DFT results

At the r²SCAN level, Cd8Cs15KPb8 (Cm) shows a calculated largest Eg near the Fermi energy of 0.427 eV and a calculated highest occupied to lowest unoccupied eigenvalue gap of 0.427 eV.
At the PBEsol level, a neutral Cu(As) center in AsCuO4 (C2/c) (36 atoms/cell) (remark: doubtful) shows a calculated largest Eg near the Fermi energy of 0.294 eV.
At the HSE06 level, Cd2Zn2S3Se (P2) shows a calculated largest Eg near the Fermi energy of 2.355 eV and a calculated highest occupied to lowest unoccupied eigenvalue gap of 2.355 eV.
According to SCAN, Al4AsGa4Sb7 (Cm) has a calculated largest Eg near the Fermi energy of 0.499 eV and a calculated highest occupied to lowest unoccupied eigenvalue gap of 0.499 eV.
At the HSE06 level, a neutral Cu(i) center in barium metaniobate (BaNb2O6) (C2/m) (27 atoms/cell) shows a calculated largest Eg near the Fermi energy of 2.445 eV, a calculated highest occupied to lowest unoccupied eigenvalue gap of 0.664 eV, a total spin magnetic moment of the cell of 1 μ_B and a maximum atom-resolved spin moment of 0.572 μ_B. When undoped BaNb2O6 (C2221) is measured, the band gap is 3.84 eV (powder, diffuse reflectance).
According to PBEsol, an In(Sr) center in BiCsSr (P4/nmm) (site fraction 1/8) (remark: doubtful: the moment doesn't fit the electron count, so bands are partly filled on this k-mesh) has a calculated largest Eg near the Fermi energy of 0.362 eV and a calculated highest occupied to lowest unoccupied eigenvalue gap of 0.000 eV.
At the DD-RSH-CAM level, a neutral H(i) center in divanadium pentoxide (V2O5) (Cc) (28 atoms/cell) (remark: doubtful) shows a calculated largest Eg near the Fermi energy of 3.438 eV and a calculated highest occupied to lowest unoccupied eigenvalue gap of 3.438 eV. When undoped V2O5 (orthorhombic alpha-V2O5, Pmmn) is measured, the optical gap is 2.47 eV (powder, UV-Vis absorption).
According to TM, Mo3S2Te6W (Imm2) has a calculated largest Eg near the Fermi energy of 0.593 eV and a calculated highest occupied to lowest unoccupied eigenvalue gap of 0.593 eV.